Calculated properties

compound & space group & case & functional & calculated direct gap E$_g$,dir [eV] & lab value \\
\hline
Mg$_3$BeN$_2$O & P4/mmm & - & evGW0@r2SCAN & 3.353 & - \\
marcasite ferrous disulfide & - & ε$_{biax}$ = +1.5% in the (001) plane & WC & 1.123 & - \\
LaGeNO$_2$ & Imma & - & DD-r2SCANH & 2.587 & - \\
Ba$_2$Nb$_2$O$_7$ & C2/m & uniaxial [010] strain of +3% & DFT (r2SCAN) & 4.797 & - \\
tin dibromide & C2/m & - & GLLB-SC & 3.355 & SnBr2 (Pnma): band gap 3.4 eV (powder, 300 K, diffuse reflectance) \\
GeAsSe & Pnna & ε$_{biax}$ = +3% in the (001) plane & rVV10 & 0.743 & - \\
Cs$_2$SbOF$_5$ & I4mm & in the unit cell of Cs$_2$BiOF$_5$ & DFT (LDA) & 2.751 & - \\
Cd2Hg3Zn3S8 & P3m1 & - & DFT-PBEsol & 0.289 & - \\